Simulation summary

Crystal	Space group	System	Functional	Remark	Result	expt.
BCu2GaS4	I-4	carriers: electrons	HSE06 with spin-orbit coupling where it matters, at 300 K	-	electron density-of-states effective mass (HSE06) 0.76 mₑ	-
NaAl5Ti2O12	Pbam	-	r²SCANh	-	computed smallest direct gap 4.21 eV; mass per unit volume 3.67 g/cm³; energy relative to competing phases -4 meV/atom	density 3.6 g/cm³ (single crystal, X-ray density, Weissenberg X-ray diffraction)
B4CrTm	Pbam	-	DFT-r2SCAN	-	bulk modulus B0 212 GPa	-
Be2Te3Zn	Imm2	temperature: 300	r²SCAN+rVV10	-	largest principal value of the r2SCAN BTE lattice thermal conductivity tensor at 300 K 25.01 W/(m K); average LTC at 300 K excluding isotope scattering, from r2SCAN Boltzmann transport calculations 23.74 W/(m K); four-phonon scattering rate of heat-carrying phonons normalized to their total rate at 300 K (Boltzmann equation, r2SCAN functional) 8.2 %; κ-weighted median phonon MFP (r2SCAN, BTE, 300 K) 162.3 nm; lattice thermal conductivity κa at 300 K from r2SCAN BTE calculations 25.01 W/(m K); BTE-calculated b-direction phonon thermal conductivity κph at 300 K in r2SCAN 19.39 W/(m K)	-
zinc-blende GaAs	F-43m	-	a model fitted to full electron-phonon transport (PBEsol, on bands fitted to HSE06's, with spin-orbit coupling)	-	optimised power factor S²σ for hole doping (directional mean, model calibrated on full matrix elements) 25 μW/(cm K²)	-
As2CaRh	Cmcm	-	r²SCAN+rVV10	-	transport spin polarization (negative if minority spins dominate) 0.00 %; RMS Fermi velocity vF,rms 6.07 10⁵ m/s; minimum plasma energy ħω_p over all directions 1.98 eV; resistivity × mean free path (ρλ) 20.2 10⁻¹⁶ Ω m²; best-axis ρλ product 13.3 10⁻¹⁶ Ω m²; highest ρλ among the transport axes 76.8 10⁻¹⁶ Ω m²	-
CrCsO7V2	P2/c	-	r²SCAN+U	the magnetic order is undecided	magnetic moment 0.27 μB per atom	-
silicon sesquitelluride	P-31m	-	the Boltzmann equation for a metal (r²SCAN, scaled by Ziman's formula, with PBEsol's spin-orbit correction)	-	phonon-limited electrical resistivity at 77 K from the Ziman formula 30.87 uOhm cm	-
gamma-dicalcium germanate	-	-	HSE06, on the structure from r²SCANh, of the electrons alone, at long wavelengths	-	HSE06 refractive index 1.691; optical birefringence from the HSE06 hybrid functional 0.046	-
Ag2GaInTe4	I-4	-	DFT-HSE06	-	computed smallest direct gap 1.12 eV	AgGa0.5In0.5Te2 (alloy, I-42d): band gap 1.12 eV (film, 295 K, optical absorption edge)
half-Heusler NiSbTi	-	-	r²SCAN, with independent particles	-	k (film, λ = 365 nm) 2.41; film n at 365 nm 3.08	-
AuOZr3	Cmcm	-	r²SCAN, harmonic	-	r2SCAN wavenumber of the lowest Γ-point optical phonon (negative when imaginary) 70 cm-1; ω_max(Γ) (r2SCAN, no LO-TO splitting) 424 cm-1; min. cell-doubling phonon freq. (r2SCAN, imaginary as negative) -19 cm-1; largest-magnitude imaginary frequency in the r2SCAN phonon spectrum (shown as negative, 0 if none) -19 cm-1; maximum phonon frequency (r2SCAN) 424 cm-1	-
N4PbSiZn2	Pmn21	-	DFT-r2SCAN	-	volume per atom 12.2 Å3/atom	-
Bi3Ca5O	Cmcm	-	DFT-HSE06	-	E_form -1.33 eV/atom	-
OZnZr3	Cmcm	-	r²SCAN+rVV10, with independent particles	-	k (film, λ = 193 nm) 1.75; film n at 193 nm 1.44	-
AgMg3Se4	I-42m	-	r²SCAN+rVV10	the magnetic order is undecided	largest atomic magnetic moment 0.13 μB; volume magnetization μ0M 0.04 T; magnitude of the spin polarisation of the Fermi-level density of states 14 %	-
AsBr6HgRb2	Fm-3m	-	r²SCAN+rVV10	-	volume per atom 33.2 Å3/atom	-
cubic dimagnesium silicide	-	(111) surface plane	DFT-r2SCAN	-	VBM depth below vacuum 3.36 eV	-
CoHf6N4	Cmcm	-	r²SCAN, from the optical spectrum	-	intraband plasma frequency 3.39 eV	-
CsLaSe2	R-3m	-	DFT-r2SCAN	-	E_form -2.09 eV/atom	-
Ag2Cl6Sn	Pnnm	temperature: 900, bands: hse06, carriers: holes, doping: 19	r²SCAN's bands fitted to HSE06's (with spin-orbit coupling)	-	energy gap Eg of the band structure used, at the HSE06+SOC level 2.83 eV	-
Ga5Rh	I4/mcm	-	DFT-r2SCAN	-	bulk modulus B0 97 GPa	-
Er2NiGe	P21/m	-	DFT-r2SCAN	-	E_form -0.76 eV/atom	-
B6CaO18SnSr6	R-3	-	DFT-r2SCAN	-	E_form -2.96 eV/atom	-
O9ScV3	P21/m	temperature: 300	DFT-HSE06	-	κL,c (300 K, BTE, HSE06) 3.87 W/(m K)	-
Tc2WZr	Fm-3m	-	r²SCAN, from the Fermi surface	-	⟨ωp⟩ 4.18 eV	-
Ag2CdGeSe4	I-4	temperature: 300	Boltzmann equation in r²SCAN	-	isotropic average of the lattice thermal conductivity tensor at 300 K (Boltzmann transport, r2SCAN meta-GGA) 0.44 W/(m K); smallest eigenvalue of the κL tensor at 300 K (r2SCAN-BTE) 0.43 W/(m K); κL anisotropy (max/min) at 300 K from the r²SCAN phonon BTE 1.10; mean phonon Γ/ω at 300 K (r2SCAN BTE) 7.96 %; Wigner coherence term as a fraction of the total lattice thermal conductivity at 300 K (r2SCAN, Boltzmann transport) 30.43 %	-
CN2O2Tm2	P-3m1	-	DFT-HSE06	4f levels left out	computed band gap Eg 5.27 eV	-
PbY2Te4	P2/m	-	r²SCAN+rVV10	-	shear modulus G 24 GPa; E-modulus 59 GPa	-
ilmenite cadmium metastannate	R-3	-	rev-vdW-DF2	-	E_form -1.56 eV/atom	-
trimanganese silicide	I-4	(001) surface plane	DFT-r2SCAN	-	specific surface energy 1.79 J/m²	-
Te6Zr5	P-3m1	(10-10) surface plane	DFT-r2SCAN	-	specific surface energy 0.68 J/m²	-